With revPBE, we obtain for AuNi2Sn in #225 (with the lattice vectors of PdNi2Sn) a net magnetic moment μ of 0.00 μB per atom. Experiment gives Pt (Fm-3m) a volume of 15.09 Å³/atom (diffraction). With r²SCAN, we obtain for platinum in #225 an atomic volume of 15.3 Å^3/atom. Calculations on β-LiAl in Fd-3m with WC yield a DOS near E_F (about ±0.2 eV) of 0.176 states/eV per atom and an average electron speed at the Fermi level of 5.503 10⁵ m/s. Calculations on Cd5SeTe4 in C2/m with GGA-PBE yield a DOS near E_F (about ±0.2 eV) of 0.318 states/eV per atom.